Simulation summary

Compound; Symmetry; Case; Method; Result; experiment
InAl2BN4; P-42m, no. 111; uniaxial strain ε = +1% along [001]; GGA-PBEsol; effective mass of electrons 0.27 mₑ; -
fcc elemental silver; -; under 1.5 GPa; AM05; mean atomic volume 16.4 Å³/atom; Ag (Fm-3m) at ambient pressure: volume = 16.87 Å³/atom (diffraction)